Computed values

We ran PBE+U on a (001) slab of Fe2CoO3 (iron cobalt oxide) (~13 Å thick, outermost Fe replaced by Sn) and found that its work function is 3.69 eV.

When the (11-20) facet of CuZn intermetallic (#166) (7.9 Å thick film) is calculated with DFT (r2SCAN), the work function is 4.14 eV.

We ran DFT (r2SCAN) on LuNi2B2C(100) surface (#139) (3.4 Å thick film) and found that its work function is 4.60 eV.

When the (110) facet of FeCoNi2 intermetallic (#25) (4.1 Å thick film) is calculated with DFT (r2SCAN), the work function is 4.89 eV.

When the (111) surface of L12 Fe3Ga (Pm-3m) (6.2 Å film) is calculated with DFT (PBE), the work function is 4.61 eV.

We ran DFT (PBEsol) on B2 WMo(110) surface (4.4 Å thick film) and found that its work function is 4.60 eV.

We ran DFT (PBE) on the (11-20) facet of WP (tungsten phosphide) (#187) (6.4 Å thick film) and found that its work function is 4.39 eV.

When a (10-10) slab of MnNbAs2 (manganese niobium arsenide) (~9 Å thick, outermost As replaced by Sn) is calculated with DFT (PBE), the work function is 4.52 eV.

We ran DFT (PBE) on Cu(111) surface (10.3 Å thick film) and found that its work function is 4.75 eV. Measurements on it find a work function of 4.94 eV (fcc, (111) face, photoemission spectral width with He I).

When a (111) slab of Pt (~9 Å thick, outermost Pt replaced by Ir) is calculated with rSCAN, the work function is 5.79 eV.

When the (110) facet of PdNiAg2 intermetallic (#47) (6.9 Å thick film) is calculated with DFT (PBE), the work function is 4.81 eV.

We ran DFT (r2SCAN) on the (111) facet of NaTh3 intermetallic (#221) (14.3 Å thick film) and found that its work function is 3.48 eV.